DFT (PBEsol) gives a (11-20)-oriented surface of InGaNAs in P3m1 (5.6 Å thin film) an electron affinity (EA) of 4.68 eV.
RPBE gives a neutral vacant Ni site (VNi) in epsilon-FeSi-type nickel monosilicide (32 atoms/cell) an electronic DOS in a window of about ±0.4 eV centered on the Fermi energy of 0.398 states/eV per atom.
SevenNet-l3i5 (machine-learned potential) gives a neutral vacant B site (VB) in Ga2AlBN4 in Pm (relative to the pure elements, supercell of 32 atoms) an energy of formation of 6.18 eV.
DFT (PBE) predicts that a (1 0 0)-oriented surface of Rb2PtS2 in Immm (3.7 Å thin film) has a theoretical band gap of 0.00 eV.
WC predicts that the (110) surface of chalcopyrite CuInS2 in I-42d (7.9 Å film) has an electron affinity (EA) of 4.39 eV. In experiments on CuInS2 (chalcopyrite, I-42d), the electron affinity is 4.04 eV.
DFT (PBE) gives a (10-10)-oriented surface of Zr3C2N in P-31m (14.6 Å thin film) an electronic DOS in a window of about ±0.2 eV centered on the Fermi energy of 0.409 states/eV per atom.
DFT (PBEsol) predicts that a (11-20)-oriented surface of Ti2CN in R-3m (6.0 Å thin film) has a workfunction of 3.78 eV.
PBEsol+D3 predicts that a neutral Cu-on-Ga antisite defect (CuGa) in 2H-copper(I) gallium oxide (32 atoms/cell) (remark: doubtful: the moment doesn't fit the electron count, so bands are partly filled on this k-mesh) has a net spin magnetic moment per cell of 1.664 μ_B and a largest local spin magnetic moment μ_spin of 0.716 μ_B.
DFT (PBEsol) predicts that a (001) film of SnBi (thickness ≈ 10 Å, Zn substituted for the outermost Sn) has a workfunction of 4.05 eV.
DFT (PBE) predicts that Si incorporated on the Al sublattice (SiAl) in Al2Cu in P-3m1 (substituted fraction x = 1/18) has an a-axis length of 2.861 angstrom, a lattice parameter c of 6.222 angstrom, an average distance from the dopant site to its 12 nearest neighbors of 2.764 angstrom and an atomic volume change ΔΩ/Ω0 of -0.813 %.
rVV10 predicts that a (1 1 0)-oriented surface of ordered Hf0.5Zr0.5N in P4/mmm (9.0 Å thin film) (remark: doubtful: it includes the strain energy of another functional's geometry) has an E_surf of 1.69 J/m2.
DFT-LDA gives a (0 0 1)-oriented surface of aluminium (4.0 Å thin film) an electronic DOS in a window of about ±0.2 eV centered on the Fermi energy of 0.501 states/eV per atom.
AM05 gives a (0 0 1)-oriented surface of C11b tungsten silicide (15.7 Å thin film) an E_surf of 2.85 J/m2.
WC gives Au3CuIn2 in P4mm (remark: doubtful: it includes the strain energy of another functional's geometry) an E_f of -0.09 eV per atom.
MACE-MPA-0 (machine-learned potential) gives a (10-10)-oriented surface of RhCo in P6_3/mmc (9.0 Å thin film) an E_surf of 2.03 J/m2.
Stillinger-Weber (force field) gives ordered CdSe0.5S0.5 in P-4m2 a volume of 26.2 Å3/atom.
DFT (PBEsol) gives a (1 1 0)-oriented surface of CdSnS2 in P4/mmm (8.4 Å thin film) an E_surf of 0.32 J/m2.
r2SCAN meta-GGA gives Au3PS3 in R3c (remark: doubtful: it includes the strain energy of another functional's geometry) an E_f of -0.10 eV per atom.
DFT (PBE) predicts that Cd incorporated on the In sublattice (CdIn) in ordered Al0.25In0.75As in P-43m (substituted fraction x = 1/12) has a theoretical largest gap near EF of 0.254 eV and a theoretical energy of the lowest unoccupied state relative to the highest occupied state of 0.000 eV.
MACE-MPA-0 (machine-learned potential) predicts that a neutral Zr-on-Si antisite (site 2 of 2) in HfZrSi2O8 in I-4m2 (36-atom cell, from the pure elements) has an energy of formation of 1.87 eV.
DFT (PBEsol) predicts that Br substituting for Se in Sn2S3Se in R-3m (1 in 4) has an a-axis length of 7.502 angstrom, a lattice parameter c of 17.77 angstrom, an average distance from the dopant site to its 3 nearest neighbors of 2.875 angstrom and an atomic volume change ΔΩ/Ω0 of 0.269 %.
HSE06 hybrid DFT gives the (11-20) surface of CdHg2Se3 in P3m1 (8.7 Å film) a theoretical band gap of 1.55 eV.
WC gives a (11-20)-oriented surface of cadmium tin diphosphide in P3m1 (6.2 Å thin film) (remark: doubtful: it includes the strain energy of another functional's geometry) an E_surf of 0.56 J/m2.
rVV10 predicts that SnCuO2 in Cm has a volume of 15.4 Å3/atom.
HSE06@PBE gives calcium zirconium sulfide in R32 a theoretical band gap of 2.62 eV.
r2SCAN meta-GGA gives Hg incorporated on the Al sublattice (HgAl) in chalcopyrite silver aluminum diselenide in I-42d (substituted fraction x = 1/8) (remark: doubtful: the moment doesn't fit the electron count, so bands are partly filled on this k-mesh) a theoretical largest gap near EF of 1.350 eV and a theoretical energy of the lowest unoccupied state relative to the highest occupied state of 0.000 eV. Experimentally, undoped AgAlSe2 (I-42d) has a band gap of 2.55 eV.
DFT (PBE) gives a neutral Te-on-Se antisite defect (TeSe) (site 2 of 2) in Cd3SSeTe in P3m1 (36 atoms/cell) an average displacement of first-nearest-neighbor atoms away from the defect site of 0.132 angstrom and a maximum host-atom displacement of 0.135 angstrom.
PET-OMat-S (machine-learned potential) predicts that a (11-20)-oriented surface of ScVC2 in R-3m (4.6 Å thin film) has an E_surf of 2.63 J/m2.
PBE+D3(BJ) predicts that a sheet of MoSSe in Pm (1-layer) (remark: doubtful) has an ionization potential (IP) of 5.97 eV.
PBE+D3(BJ) predicts that La incorporated on the Hf sublattice (LaHf) in HfSnS2Se2 in Pm (substituted fraction x = 1/4) has an a-axis length of 5.619 angstrom, a b of 3.792 angstrom, a lattice parameter c of 6.677 angstrom, an average distance from the dopant site to its 6 nearest neighbors of 3.004 angstrom and an atomic volume change ΔΩ/Ω0 of -0.851 %.
DFT (PBE) gives a sheet of Ga6Te2SSe3 (remark: doubtful) an electron affinity (EA) of 3.84 eV.
DFT-LDA gives a (0001)-oriented surface of indium sulphide in R-3c (8.8 Å thin film) an electron affinity (EA) of 5.33 eV.